Computed values

With HSE06, we obtain for Cu2MgSnSe4 (I-42m) a theoretical Eg (direct) of 0.98 eV.
Calculations on ZnSnSe2 (R3m, No. 160) with HSE06 yield a theoretical Eg (direct) of 1.27 eV.
With HSE06, we obtain for TlLaO2 (R-3m, No. 166) a theoretical Eg (direct) of 2.84 eV.
Calculations on Ba4ZrB9N9F12 (C2, No. 5) with r2SCAN yield a theoretical Eg (direct) of 4.89 eV.
Calculations on TiSnO3 (P-31m, No. 162) with HSE06 yield a theoretical Eg (direct) of 3.56 eV.
Calculations on NaAlSiO4 (I-4) with HSE06 yield a theoretical Eg (direct) of 6.75 eV.
With HSE06, we obtain for CdZnP2S6 (R3, No. 146) a theoretical Eg (direct) of 3.51 eV.
With HSE06, we obtain for delafossite LuAgO2 (R-3m, No. 166) a theoretical Eg (direct) of 4.37 eV, a density of 8.26 g/cm3 and an energy relative to competing phases of -14 meV atom⁻¹.
With HSE06, we obtain for BaMg2(AsO4)2 (R-3) a theoretical Eg (direct) of 5.76 eV.
With HSE06, we obtain for BaSbS2F (P21, No. 4) a theoretical Eg (direct) of 2.53 eV and a bandgap calculated with spin–orbit coupling (SOC) of 2.45 eV.
With HSE06, we obtain for MgP4 (magnesium tetraphosphide) (P21/c, No. 14) a theoretical Eg (direct) of 1.33 eV.
Calculations on LaOsH6 (P-1, No. 2) with r2SCAN yield a theoretical Eg (direct) of 0.35 eV.
With r2SCAN+rVV10, we obtain for SnO2 (C2/m) (no spin) a theoretical Eg (direct) of 1.91 eV. As measured, SnO2 (P42/mnm) has a band gap of 3.6 eV (300 K, optical).
With HSE06, we obtain for K2(BH4)Cl (P-4m2) a theoretical Eg (direct) of 7.06 eV.
Calculations on Nb2O5 (niobium(V) oxide) (Pbam, No. 55) with r2SCAN yield a theoretical Eg (direct) of 2.12 eV. In the lab, Nb2O5 (orthorhombic, Pbam) shows a band gap of 3.5 eV.
With HSE06, we obtain for Na2Ca2NCl3 (R-3m, No. 166) a theoretical Eg (direct) of 3.42 eV.
Calculations on LaPO4 (P6422) with HSE06 yield a theoretical Eg (direct) of 7.04 eV. In experiments on LaPO4 (P21/c), the band gap is 8.7 eV.
Calculations on ScVN2 (P63/mmc, No. 194) with r2SCAN yield a theoretical Eg (direct) of 0.05 eV.
With HSE06, we obtain for Sn3W8Se19 (P3, No. 143) a theoretical Eg (direct) of 1.73 eV.
Calculations on SrSb2S4 (R-3m, No. 166) with HSE06 yield a theoretical Eg (direct) of 1.42 eV.
With r2SCAN+rVV10, we obtain for ZrO(C4O4) (Pm, No. 6) a theoretical Eg (direct) of 2.83 eV.
With HSE06, we obtain for Bi4SnTe7 (P-3m1, No. 164) a theoretical Eg (direct) of 0.68 eV.
Calculations on ZnWN2 (P63mc, No. 186) with HSE06 yield a theoretical Eg (direct) of 1.98 eV, a density of 11.03 g/cm3 and an energy relative to competing phases of 15 meV atom⁻¹.
Calculations on MgZnNF (Imma, No. 74) with HSE06 yield a theoretical Eg (direct) of 2.49 eV, a density of 4.64 g/cm3 and an energy relative to competing phases of 118 meV atom⁻¹.